We ran PBE on B2 YZn [#221] ((001) in-plane biaxial strain of +2%, no out-of-plane cell relaxation) and found that its average DOS within approximately ±0.2 eV of the Fermi level is 1.123 states/eV per atom, its mean Fermi speed is 3.001 10⁵ m/s, its elastic strain energy is 7.688 meV/atom and its average in-plane stress (σ$_{xx}$ + σ$_{yy}$)/2 (tensile > 0) is 2.712 GPa. We ran SevenNet-0 (machine-learned potential) on tetragonal NbCo$_2$Al [#123] and found that its Voigt–Reuss–Hill shear modulus is 45.46 GPa, its VRH-averaged elastic modulus E is 127.7 GPa, its elastic stiffness c11 is 270.3 GPa, its elastic stiffness c12 is 184.0 GPa, its elastic stiffness c13 is 196.0 GPa and its elastic stiffness c33 is 330.7 GPa. When trigonal BeCdSSe [#156] ((0001) in-plane biaxial strain of -2.25%, no out-of-plane cell relaxation) is calculated with LDA, the direction-averaged hole mass m$_h$ (harmonic mean) is 0.304 m_e. When SrGaSnH [P3m1] (+1.5% uniaxial strain along [0001]) is calculated with HSE06@PBE, the theoretical band gap is 0.9 eV. In experiments on InN (P63mc) at ambient pressure, the volume is 15.39 Å³/atom (diffraction). When indium mononitride (at 3 gigapascals) is calculated with GFN1-xTB (tight binding), the volume per atom is 17 Å³/atom. We ran r2SCAN on trigonal BeAl$_2$C$_2$ [#164] and found that its theoretical E$_g$^dir is 3.428 eV. Experimentally, GeTe (R3m) has a hole mass of 0.3 m_e (2e+20 carriers per cm³, density-of-states). When alpha-germanium(II) telluride [#160] (biaxially strained by +1% in the (0001) plane) is calculated with PW91, the direction-averaged hole mass m$_h$ (harmonic mean) is 0.224 m_e, the elastic strain energy is 1.480 meV/atom and the average in-plane stress (σ$_{xx}$ + σ$_{yy}$)/2 (tensile > 0) is 0.865 GPa. We ran r2SCAN on NbW [Pm-3m] and found that its ρ(300 K) is 5 μΩ·cm.